Computed values

crystal; symmetry; system; method; result; measured
tetragonal Al3BaGa4; P4/mmm; Hg_Al (8-fold site), 1 in 12; r2SCAN meta-GGA; N(E) within ~0.4 eV of EF 0.277 states/eV per atom; -
cubic nickel; Fm-3m; -; DFT (PBEsol); "N(E) within ~0.4 eV of EF 1.520 states/eV per atom; near-EF spin polarization -65.49 %; maximum site-projected spin moment 0.616 μB"; ordered moment = 0.6 μB (for Ni, reduced to saturation at 0 K)
monoclinic Ca4MgSn3; C2/c; neutral N_i, 32-atom cell; DFT-LDA; N(E) within ~0.4 eV of EF 0.546 states/eV per atom; -
tetragonal Se5Sr4Y; I4/m; Hf_Sr, 1 in 16; DFT (PBEsol); N(E) within ~0.4 eV of EF 0.258 states/eV per atom; -